{"compound": "cubic boron arsenide", "system": "shear strain of +3.38% between the [001] and [110] directions", "method": "DFT-LDA", "calculated E_gap [eV]": 0.94, "experiment": "unstrained BAs (zincblende, F-43m): band gap = 1.83 eV (single crystal, UV-Vis transmission)"}
{"compound": "CdHgTe2", "space_group": "P-4m2", "method": "HSE06 hybrid DFT", "calculated E_gap [eV]": 0.57}
{"compound": "MoSSe", "space_group": "P-6m2", "method": "r2SCAN+rVV10", "calculated E_gap [eV]": 0.51, "experiment": "MoSSe (Janus 1H monolayer, P3m1): optical gap = 1.75 eV (monolayer, 77 K, photoluminescence)"}
{"compound": "MoReSn2S8", "space_group": "P3m1", "system": "-3% (0001) biaxial strain", "method": "DFT-LDA", "calculated E_gap [eV]": 0.00}